Calculated properties

Formula & Symmetry & Case & Theory & Volume [Å³/atom] & expt. \\
\hline
Sr3Nb2S7 & C2/m & at 1.5 GPa & DFT (PBEsol) & 22.5 & - \\
CdI2-type hafnium(IV) sulfide & - & - & PBE+D3(BJ) & 21.5 & - \\
Zr2TiN3 & P2/m, no. 10 & - & DFT (PBE) & 11.4 & - \\
rock-salt cadmium(II) telluride & - & - & WC & 26.9 & CdTe (F-43m): volume 34.01 Å³/atom (diffraction) \\
HfWO5 & I4mm, no. 107 & - & DFT-LDA & 18.7 & - \\
CaPbTe2 & P4/mmm, no. 123 & +2.4% biaxial strain parallel to (001) & DFT-LDA & 32.7 & - \\
HoCr3Mn4O12 & Im-3 & - & PBE+U & 10.5 & - \\
Ge2As2Te5 & P-3m1, no. 164 & under uniaxial strain of +2% in the [11-20] direction & rev-vdW-DF2 & 27.8 & - \\
Al3P2As & P3m1, no. 156 & - & r2SCAN meta-GGA & 21.3 & - \\
TaWAs2Cl2 & P-6m2, no. 187 & under 2 GPa & PBE+D3(BJ) & 17.8 & - \\
YGe2NbO8 & I-4, no. 82 & - & DFT (PBE) & 11.0 & - \\
AgCu5Cl6 & P3m1, no. 156 & - & DFT-LDA & 18.5 & - \\
Sr2BiTaO6 & R-3 & +1% biaxial strain in the (0001) plane & optB88-vdW & 15.2 & - \\
LiSrTiH6 & F-43m, no. 216 & - & DFT (PBE) & 12.5 & - \\
LaYPt4Ga4 & P4mm & - & PET-OMat-S (machine-learned potential) & 19.3 & - \\
CdMnSeTe & R3m & no spin & r2SCAN meta-GGA & 25.2 & - \\
ordered Hf0.5Zr0.5O2 & P-4m2, no. 115 & - & r2SCAN meta-GGA & 11.1 & - \\
ScGeSbTe4 & R3m, no. 160 & -2% biaxial strain parallel to (0001) & rVV10 & 30.8 & - \\
CdSbSnBr & Pmmn, no. 59 & under uniaxial strain of +1.5% in the [010] direction & SevenNet-l3i5 (machine-learned potential) & 30.0 & - \\
ordered Ge0.25Si0.75O2 & C2, no. 5 & +1% biaxial strain parallel to (001) & rigid-ion Morse (force field) & 14.9 & - \\
Ga7P5As2 & R3m, no. 160 & +1.5% biaxial strain parallel to (10-10) & revPBE+D3 & 22.1 & - \\
Ba2SrTi3O9 & Cmmm, no. 65 & under uniaxial strain of -2.4% in the [010] direction & DFT (PBE) & 12.6 & - \\
chalcopyrite copper indium ditelluride & - & +0.75% biaxial strain parallel to (110) & PBE+D4 & 30.7 & unstrained CuInTe2 (I-42d): volume 29.33 Å³/atom (diffraction) \\
ordered Sn0.25Ge0.25Si0.5O2 & P321, no. 150 & P321 atomic arrangement with 0% mixed pairs & MACE-MPA-0 (machine-learned potential) & 18.8 & - \\